Calculated properties

compound & symmetry & case & experiment & functional & remark & result \\
\hline
Pt & - & (111) film, about 14 Å thick & - & DFT (PBEsol) & - & average DOS within approximately ±0.2 eV of the Fermi level 1.870 states/eV per atom \\
(111)-oriented CaF2-type platinum dialuminide surface & - & 3.4 Å thick & - & PBEsol+SOC & - & average DOS within approximately ±0.2 eV of the Fermi level 0.541 states/eV per atom \\
Sn & Fm-3m & - & - & DFT (PBE) & - & average DOS within approximately ±0.2 eV of the Fermi level 0.547 states/eV per atom; Fermi velocity averaged over the Fermi surface 14.55 10⁵ m/s \\
LiCd & - & (111) slab, t ≈ 8 Å, outermost Cd atoms replaced with In & - & DFT (PBE) & - & average DOS within approximately ±0.2 eV of the Fermi level 0.434 states/eV per atom \\
Nb4Ta2C3 & C2/m & (100) surface, 8.1 Å film & - & DFT (r2SCAN) & - & average DOS within approximately ±0.2 eV of the Fermi level 0.812 states/eV per atom \\
PbSnSb2 & P-6m2 & (11-20) surface, 5.1 Å film & - & DFT (LDA) & doubtful & average DOS within approximately ±0.2 eV of the Fermi level 0.619 states/eV per atom \\
(010)-oriented HfTiN surface & #65 & 3.7 Å thick & - & DFT (PBEsol) & - & average DOS within approximately ±0.2 eV of the Fermi level 0.971 states/eV per atom \\
1T-TiTe2 & P-3m1 & sheet, 1 layer & - & DFT (PBE) & - & average DOS within approximately ±0.2 eV of the Fermi level 0.486 states/eV per atom \\
(0001)-oriented Au$_{2}$Cu surface & #164 & 19.9 Å thick & - & WC & - & average DOS within approximately ±0.2 eV of the Fermi level 0.293 states/eV per atom \\
NiSnAs2 & R3m & (11-20) surface, 8.0 Å film & - & DFT (PBE) & - & average DOS within approximately ±0.2 eV of the Fermi level 0.552 states/eV per atom \\
(010)-oriented Ga$_{2}$Al$_{3}$ surface & #12 & 5.9 Å thick & - & DFT (PBE) & doubtful & average DOS within approximately ±0.2 eV of the Fermi level 0.372 states/eV per atom \\
L10 CoNi & #123 & - & CoNi (alloy, Fm-3m): ordered moment 1.8 μB (for Co, neutron diffuse scattering) & DFT (LDA) & - & average DOS within approximately ±0.2 eV of the Fermi level 1.142 states/eV per atom; Fermi velocity averaged over the Fermi surface 3.161 10⁵ m/s; spin polarization near E$_{F}$ -72.46 %; maximum site-projected spin moment 1.635 Bohr magnetons \\
elemental tantalum (Ta) & #229 & (110) slab, 11.6 Å thick & - & DFT (PBE) & - & average DOS within approximately ±0.2 eV of the Fermi level 1.359 states/eV per atom \\
TiSi & Cmmm & (010) surface, 4.1 Å film & - & WC & - & average DOS within approximately ±0.2 eV of the Fermi level 0.513 states/eV per atom \\
platinum digermanide (PtGe$_{2}$) & #58 & (010) slab, 15.5 Å thick & - & DFT (r2SCAN) & - & average DOS within approximately ±0.2 eV of the Fermi level 0.407 states/eV per atom \\
WReS$_{3}$Te & #11 & atomically thin sheet, 3-layer & - & rVV10 & - & average DOS within approximately ±0.2 eV of the Fermi level 0.425 states/eV per atom \\